First-principles data

* HfFeSi (Pnma): PET-OMAD-S (machine-learned potential) polycrystalline shear modulus in the Voigt-Reuss-Hill approximation 87.87 GPa, VRH-averaged elastic modulus E 226.5 GPa, Poisson's ratio from the Hill-averaged bulk and shear moduli 0.289, polycrystalline P-wave velocity 5.367 km s⁻¹, transverse elastic wave velocity in the polycrystal 2.925 km s⁻¹, Debye characteristic temperature from elastic data 401.7 K
* NbWC (P4/nmm): SevenNet-0 (machine-learned potential) polycrystalline shear modulus in the Voigt-Reuss-Hill approximation 79.48 GPa, VRH-averaged elastic modulus E 217.3 GPa, single-crystal elastic constant C11 346.3 GPa, single-crystal elastic constant C12 255.2 GPa, single-crystal elastic constant C13 214.6 GPa, single-crystal elastic constant C33 395.4 GPa
* Mg8Pb3Ge (Pm-3m): PET-OMAD-S (machine-learned potential) polycrystalline shear modulus in the Voigt-Reuss-Hill approximation 26.67 GPa, VRH-averaged elastic modulus E 63.87 GPa, max. Γ phonon freq. (computed cell) 270.7 cm⁻¹, excess enthalpy over a mechanical mixture of Fm-3m Mg2Pb and Fm-3m Mg2Ge 13.79 meV atom⁻¹, Poisson's ratio from the Hill-averaged bulk and shear moduli 0.197, polycrystalline P-wave velocity 3.808 km s⁻¹
* α-GeTe (R3m), -2% equibiaxial strain in (0001): DFT-PBEsol polycrystalline shear modulus in the Voigt-Reuss-Hill approximation 34.34 GPa, VRH-averaged elastic modulus E 82.34 GPa, single-crystal elastic constant C11 107.0 GPa, single-crystal elastic constant C12 19.36 GPa, single-crystal elastic constant C13 28.84 GPa, single-crystal elastic constant C33 55.95 GPa; vs measured: unstrained GeTe (R3m): shear modulus 20 GPa (resonant ultrasound spectroscopy at room temperature), Young's modulus 50.9 GPa (resonant ultrasound spectroscopy at room temperature)
* rock-salt BaSe: DFT (LDA) polycrystalline shear modulus in the Voigt-Reuss-Hill approximation 24.28 GPa, VRH-averaged elastic modulus E 61.61 GPa, single-crystal elastic constant C11 104.8 GPa, single-crystal elastic constant C12 14.17 GPa, single-crystal elastic constant C44 15.57 GPa
* Pd2In3 (P-3m1): PET-OMAD-S (machine-learned potential) polycrystalline shear modulus in the Voigt-Reuss-Hill approximation 36.84 GPa, VRH-averaged elastic modulus E 98.57 GPa, single-crystal elastic constant C11 143.8 GPa, single-crystal elastic constant C12 82.04 GPa, single-crystal elastic constant C13 67.10 GPa, single-crystal elastic constant C33 195.2 GPa
* AlBP2 (P-4m2): PET-OMAD-S (machine-learned potential) polycrystalline shear modulus in the Voigt-Reuss-Hill approximation 60.67 GPa, VRH-averaged elastic modulus E 154.0 GPa, single-crystal elastic constant C11 193.1 GPa, single-crystal elastic constant C12 44.91 GPa, single-crystal elastic constant C13 79.09 GPa, single-crystal elastic constant C33 216.8 GPa
* ordered ZnS0.5Te0.5 (P3m1): DFT-PBEsol polycrystalline shear modulus in the Voigt-Reuss-Hill approximation 26.91 GPa, VRH-averaged elastic modulus E 70.22 GPa, single-crystal elastic constant C11 97.09 GPa, single-crystal elastic constant C12 42.92 GPa, single-crystal elastic constant C13 34.83 GPa
* L12 Ag3Mg: PET-OMAD-S (machine-learned potential) polycrystalline shear modulus in the Voigt-Reuss-Hill approximation 36.59 GPa, VRH-averaged elastic modulus E 96.59 GPa, single-crystal elastic constant C11 120.8 GPa, single-crystal elastic constant C12 73.57 GPa, single-crystal elastic constant C44 49.05 GPa, Poisson's ratio from the Hill-averaged bulk and shear moduli 0.320
* TaPd2 (Immm): PET-OMAD-S (machine-learned potential) polycrystalline shear modulus in the Voigt-Reuss-Hill approximation 78.96 GPa, VRH-averaged elastic modulus E 211.1 GPa, Poisson's ratio from the Hill-averaged bulk and shear moduli 0.337, polycrystalline P-wave velocity 4.743 km s⁻¹, transverse elastic wave velocity in the polycrystal 2.353 km s⁻¹, Debye characteristic temperature from elastic data 316.8 K
* ordered Ta0.75Nb0.25C (Pm-3m): PET-MAD-S 1.6 (machine-learned potential) polycrystalline shear modulus in the Voigt-Reuss-Hill approximation 136.5 GPa, VRH-averaged elastic modulus E 346.9 GPa, single-crystal elastic constant C11 601.4 GPa, single-crystal elastic constant C12 77.15 GPa, single-crystal elastic constant C44 85.40 GPa, Poisson's ratio from the Hill-averaged bulk and shear moduli 0.271
* La2O2Se (P-3m1): PET-OMAD-S (machine-learned potential) polycrystalline shear modulus in the Voigt-Reuss-Hill approximation 37.74 GPa, VRH-averaged elastic modulus E 96.63 GPa, max. Γ phonon freq. (computed cell) 414.6 cm⁻¹, Poisson's ratio from the Hill-averaged bulk and shear moduli 0.280, polycrystalline P-wave velocity 4.414 km s⁻¹, transverse elastic wave velocity in the polycrystal 2.439 km s⁻¹
* Be (P6_3/mmc): PET-OMAD-S (machine-learned potential) polycrystalline shear modulus in the Voigt-Reuss-Hill approximation 133.7 GPa, VRH-averaged elastic modulus E 292.1 GPa, single-crystal elastic constant C11 280.3 GPa, single-crystal elastic constant C12 39.38 GPa, single-crystal elastic constant C13 32.03 GPa, single-crystal elastic constant C33 308.3 GPa; vs measured: shear modulus 145 GPa (298 K), Young's modulus 303 GPa (298 K), C11 292.3 GPa (hcp, single crystal, 298 K), C12 27.7 GPa (hexagonal), C13 14 GPa (hcp, single crystal), C33 336 GPa (hexagonal, single crystal, 298 K, adiabatic)
* Be4SeS3 (P-43m): PET-OMAD-S (machine-learned potential) polycrystalline shear modulus in the Voigt-Reuss-Hill approximation 59.59 GPa, VRH-averaged elastic modulus E 145.7 GPa, max. Γ phonon freq. (computed cell) 642.4 cm⁻¹, excess enthalpy over a mechanical mixture of F-43m BeSe and F-43m BeS 12.22 meV atom⁻¹, Poisson's ratio from the Hill-averaged bulk and shear moduli 0.223, polycrystalline P-wave velocity 7.514 km s⁻¹
* rock-salt BaTe (Fm-3m): DFT-PBEsol polycrystalline shear modulus in the Voigt-Reuss-Hill approximation 17.79 GPa, VRH-averaged elastic modulus E 45.06 GPa, single-crystal elastic constant C11 78.53 GPa, single-crystal elastic constant C12 8.98 GPa, single-crystal elastic constant C44 10.96 GPa, max. Γ phonon freq. (computed cell) 103.1 cm⁻¹
* KAuTe (P6_3/mmc): PET-OMAD-S (machine-learned potential) polycrystalline shear modulus in the Voigt-Reuss-Hill approximation 15.43 GPa, VRH-averaged elastic modulus E 39.54 GPa, single-crystal elastic constant C11 92.14 GPa, single-crystal elastic constant C12 48.20 GPa, single-crystal elastic constant C13 12.44 GPa, single-crystal elastic constant C33 22.48 GPa